Computed values

compound & symmetry & system & method & remark & result & observed \\
\hline
A15 Nb$_{3}$Ge & Pm$\bar{3}$n & Bi substituting for Ge, doped with 12.5% bismuth & PBE & doubtful & DOS within ~0.4 eV of E$_{F}$ 0.974 states/eV per atom & - \\
In4AlSb5 & Cm & - & PBEsol & - & compression modulus 44 GPa & - \\
Mg2SnZn3S3Se3 & P31m & (10-10) surface, 18.1 Å film & r²SCAN & - & conduction band minimum below the vacuum level 3.33 eV & - \\
CdP$_{2}$SnS$_{6}$ & R$\bar{3}$ & - & rev-vdW-DF2 & - & theoretical E$_{gap}$ 1.38 eV & - \\
cotunnite (PbCl$_{2}$) & - & (100) face, thickness t = 11.3 Å & HSE06@PBE & - & theoretical minimum direct band gap 3.882 eV & bulk PbCl2 (orthorhombic, Pnma): band gap = 4.86 eV (5 K, from n=1 and n=2 excitons, assumed hydrogenic, exciton series) \\
ordered Mg$_{0.25}$Cd$_{0.5}$Zn$_{0.25}$O & Pm & In substituting for Mg, substitution level 1/4 & r²SCAN & - & lattice constant a 5.520 angstrom; unit-cell parameter b 3.417 angstrom; unit-cell edge length c 6.060 angstrom; mean distance between the dopant and its 4 nearest neighbours 2.084 angstrom; per-atom volume change ΔV/V$_{0}$ 2.248 % & - \\
Ni2Pt6GeSi3 & Pm & - & LDA & - & formation energy -0.53 eV/atom & - \\
RuNiGe2 & P21 & - & PBEsol & - & minimum distance between any two atoms 2.409 angstrom & - \\
GaSe & P$\bar{6}$m2 & 2D sheet, 2-layer slab & HSE06@PBE & - & conduction band minimum below the vacuum level 3.60 eV & GaSe (phase not stated): electron affinity = 3.35 eV \\
ordered In$_{0.5}$Ga$_{0.5}$S & R3m & - & PET-OMAD-S+D3(BJ) (machine-learned potential) & - & softest optical mode frequency at q = 0 (negative if unstable) 41.88 cm^-1 & - \\
Sb$_{2}$S$_{3}$ & R$\bar{3}$m & neutral Sb vacancy, 35-atom simulation cell, +1.5% equibiaxial strain parallel to (0001) & PBE+D3(BJ) & - & average nearest-neighbor outward relaxation at the defect site 0.096 angstrom; largest displacement of a host atom 0.184 angstrom & - \\
BiSb$_{3}$Se$_{6}$ & Cm & - & r²SCAN+D3(BJ) & - & lattice constant a 7.019 angstrom; unit-cell parameter b 4.053 angstrom; unit-cell edge length c 19.47 angstrom & - \\
Ga2Al3As5 & Cm & Si substituting for Ga (site 2 of 2), 1 in 6 & r²SCAN & - & lattice constant a 6.968 angstrom; unit-cell parameter b 4.017 angstrom; unit-cell edge length c 16.46 angstrom; mean distance between the dopant and its 4 nearest neighbours 2.397 angstrom; per-atom volume change ΔV/V$_{0}$ -0.031 % & - \\
ordered Sc$_{0.5}$In$_{0.5}$N & R$\bar{3}$m & (11$\bar{2}$0) face, thickness t = 9.9 Å & PBEsol & - & ionization potential (IP) 4.33 eV & - \\
ordered Zr$_{0.5}$Ti$_{0.5}$N & R$\bar{3}$m & (11$\bar{2}$0) face, thickness t = 6.2 Å & PBE & - & work function 2.91 eV & - \\
ScTaAl2Si2 & C2 & - & PBE & - & DOS within ~0.4 eV of E$_{F}$ 0.666 states/eV per atom & - \\
PbBi & Fm$\bar{3}$m & (001) face, thickness t = 12.8 Å & PBEsol & - & mean NN distance 3.131 angstrom; geometric slab thickness excluding atomic radii 10.74 angstrom; minimum distance between any two atoms 3.105 angstrom & - \\
FeSi-type RuSi & P2$_{1}$3 & (001) face, thickness t = 7.0 Å & SevenNet-0 (machine-learned potential) & - & surface formation energy 1.20 J/m^2 & - \\
W3Mo2Ge4Si6 & I4mm & - & LDA & doubtful: it includes the strain energy of another functional's geometry & formation energy -0.30 eV/atom & - \\
Sn3S4Se2 & C2/m & - & vdW-DF-C09 & - & average volume per atom 24.1 Å³ per atom & - \\
YScInN$_{3}$ & Imm2 & (010) face, thickness t = 9.5 Å & PBE & - & mean NN distance 2.276 angstrom; geometric slab thickness excluding atomic radii 7.130 angstrom; minimum distance between any two atoms 2.194 angstrom & - \\
NaBiS$_{2}$ & Fdd2 & (010) face, thickness t = 8.8 Å & LDA & - & ionization potential (IP) 5.00 eV & - \\
Si$_{3}$Ge$_{2}$Sn & P3m1 & neutral Ge-on-Sn antisite, 24-site supercell, all Δμ = 0 relative to the elemental phases & optB86b-vdW & doubtful: it includes the strain energy of another functional's geometry & energy of formation -0.46 eV & - \\
α-cristobalite SiO$_{2}$ & - & (001) face, thickness t = 5.2 Å & HSE06@PBE & - & theoretical minimum direct band gap 5.350 eV & bulk SiO2 (P42/mnm): optical gap = 8.75 eV (single crystal, 290 K, optical absorption threshold) \\
2H-GeC & - & - & PBEsol & - & average ε$_{∞}$ 7.990; directionally averaged long-wavelength refractive index 2.827; signed birefringence (n$_{ε}$ − n$_{ω}$) 0.061 & - \\
ordered VCl$_{1.5}$Br$_{1.5}$ & - & 2D sheet & r²SCAN+rVV10 & - & magnetization M 0.50 Bohr magnetons per atom & - \\
alpha-quartz GeO2 & P3221 & (0001) surface, 9.4 Å film & PBE & doubtful: it includes the strain energy of another functional's geometry & surface formation energy 1.12 J/m^2 & - \\
SiS$_{2}$ & - & thin (110)-oriented layer, thickness ~14 Å, Se replacing the outermost S atoms & PBE & - & mean NN distance 2.137 angstrom; thickness excluding van der Waals radii 14.12 angstrom; minimum distance d$_{min}$ from a substitution site to any atom in the rest of the slab 2.089 angstrom & - \\
Ta$_{2}$NbN$_{3}$ & P3 & neutral N vacancy (next to 2 Nb and 3 Ta), 36-site supercell, all Δμ = 0 relative to the elemental phases & PBEsol & - & energy of formation 3.53 eV & - \\
SnIrO$_{4}$ & I4$_{1}$md & (110) face, thickness t = 6.9 Å & PBEsol & - & mean NN distance 1.967 angstrom; geometric slab thickness excluding atomic radii 6.822 angstrom; minimum distance between any two atoms 1.914 angstrom & - \\
MoSeTe & Cm & 2D sheet, thickness 1 layer & HSE06@PBE & doubtful & conduction band minimum below the vacuum level 3.01 eV & - \\
ZrTa2C3 & Immm & (001) surface, 19.3 Å film & optB86b-vdW & - & DOS within ~0.2 eV of E$_{F}$ 0.304 states/eV per atom & - \\